Computed values

When RuFe₂Pd (#123) (-0.75% biaxial strain in the (100) plane) is calculated with PBEsol (remark: not the ground state), the volume is 13.0 Å³ per atom.
When CdVO3 (P4mm) is calculated with MACE-MPA-0 (machine-learned potential), the volume is 13.2 Å³ per atom. When CdVO3 (Pnma) is measured, the volume is 13.39 Å³/atom (diffraction).
When InAl7N8 (P3m1) is calculated with PBE, the calculated band gap is 1.37 eV.
When InGaAl2AsP2Sb (Pm) (+2.25% shear strain between [001] and [010]) is calculated with PBEsol (remark: doubtful: the gap is so narrow that the bands may be inverted), the hole mass (harmonic mean over directions) is 0.159 m_e.
When BiSb₃SeTe₅ (#160) (-3% uniaxial strain along [1-100]) is calculated with PET-MAD-S 1.6+D3(BJ) (machine-learned potential), the volume is 31.9 Å³ per atom.
When GaVC₂ (#156) (+1% biaxial strain in the (0001) plane) is calculated with PET-OMAD-S (machine-learned potential), the energy relative to the unstrained cell is 2.197 meV/atom and the mean in-plane stress, positive in tension is 2.926 GPa.
When ZrWTe₄ (#7) is calculated with PW91, the density of states within about 0.4 eV of the Fermi level is 0.600 states/eV per atom.
We ran PBEsol on 8H-SiC (P63mc) (+3% biaxial strain in the (10-10) plane, other dimensions held) (remark: doubtful) and found that its energy relative to the unstrained cell is 31.37 meV/atom.